## Cd4ZnS4Se [R3m]
PET-OMat-S (machine-learned potential) results
K0: 54 GPa

## Mg3HgZn4S8 [P3m1]
GGA-PBEsol results
wavenumber of the lowest-lying optical phonon at the Brillouin zone centre (negative if imaginary): 21.43 cm-1

## MnPd2Ga [Fm-3m]
rSCAN results
magnetic moment per atom: 1.09 μ_B/atom

## ZnGaAl [F-43m]
SevenNet-0 (machine-learned potential) results
atomic volume: 18.1 Å3/atom

## GaInSSe [R3m]
PET-OMat-S (machine-learned potential) results
remark: without LO-TO splitting
top zone-centre optical mode: 269 cm-1

## RuPt [Pm-3m]
r2SCAN+SOC results
atomic volume: 14.8 Å3/atom

## Nb2Se3 [P2_1/m]
GGA-PBEsol results
atomic volume: 19.5 Å3/atom
experiment: volume = 20.02 Å³/atom (diffraction)

## Sc2S2Te [Immm]
TASK results
reciprocal of the direction-averaged inverse hole effective mass: 0.319 m_e

## Hf2PdTe3Se3 [R3]
HSE results
remark: doubtful: it includes the strain energy of another functional's geometry
E_f: -0.94 eV per atom

## RhPt2Zn [Cmmm], -4.5% biaxial strain in the (001) plane
WC results
remark: doubtful
DOS near EF (about ±0.2 eV): 0.788 states/eV per atom

## HfO2 (hafnium oxide) [P4_2/nmc], +3.6% shear strain between [001] and [110]
DFT-LDA results
theoretical energy band gap: 4.54 eV
experiment: unstrained HfO2 (amorphous): band gap = 5.7 eV (electron energy loss spectroscopy)

## Pd3FeAg2 [P4/mmm]
HSEsol results
magnetic moment per atom: 0.69 μ_B/atom